First-principles data

In [Im-3m], (001) surface, 13.3 Å film
functional: PBEsol
WF: 3.67 eV
lab value: In (I4/mmm): work function 4.2 eV

Na$_{2}$Li$_{2}$BaSr$_{3}$H$_{12}$ [P$\bar{4}$m2, tetragonal]
functional: r²SCAN+D3(BJ)
calculated bandgap energy: 2.17 eV

ZrTiN$_{2}$ [P4/mmm, tetragonal]
functional: PBE
volume: 11.0 Å³/atom

(10$\bar{1}$0) CaGa$_{2}$ surface [P6$_{3}$/mmc, hexagonal], 7.7 Å thick layer
functional: r2SCAN
WF: 4.59 eV

GaAlAsSb [R3m, rhombohedral]
functional: PBEsol
lattice constant a: 4.171 Å
unit-cell parameter c: 20.48 Å
mass density: 4.736 g cm⁻³
mean nearest-neighbor separation: 2.508 Å
shortest interatomic distance: 2.459 Å

rhombohedral boron nitride, two-dimensional (2D) nanosheet, 1-layer slab
functional: HSE06@PBE
calculated minimum direct energy gap: 6.122 eV
lab value: BN (hexagonal (layered), P63/mmc): smallest direct gap 6.42 eV (film, 300 K, photocurrent excitation spectroscopy)

Li2WO4 [Fd-3m], neutral O interstitial, 28-atom cell
functional: PBE
calculated largest energy gap near the Fermi level: 3.301 eV
calculated highest occupied to lowest unoccupied eigenvalue gap: 3.301 eV
lab value: undoped Li2WO4 (R-3): optical gap 4.1 eV (direct allowed Tauc fit, UV-Vis Kubelka-Munk Tauc plot)

HfZrO$_{4}$ (HZO) [Pc, monoclinic], (0 1 0)-oriented surface, 15.1 Å thick layer
functional: r2SCAN
ionisation energy: 7.34 eV

Pt$_{3}$SSe$_{5}$ [P31m, trigonal], two-dimensional (2D) nanosheet, 3L
functional: PBE
remark: doubtful
E$_{vac}$ − E$_{CBM}$: 4.94 eV

Ge$_{3}$Si$_{2}$C [Imm2, orthorhombic], neutral germanium vacancy (next to 4 Si), vs. pure elements, 30 atoms/cell
functional: PET-MAD-S 1.6 (machine-learned potential)
energy of formation: 1.75 eV

pyrite-type zinc diselenide
functional: LDA
remark: doubtful: it includes the strain energy of another functional's geometry
formation energy per atom: -0.31 eV/atom

HfNi$_{4}$P$_{2}$ [P4$_{2}$/mnm, tetragonal]
functional: PET-OMat-S (machine-learned potential)
formation energy per atom: -0.78 eV/atom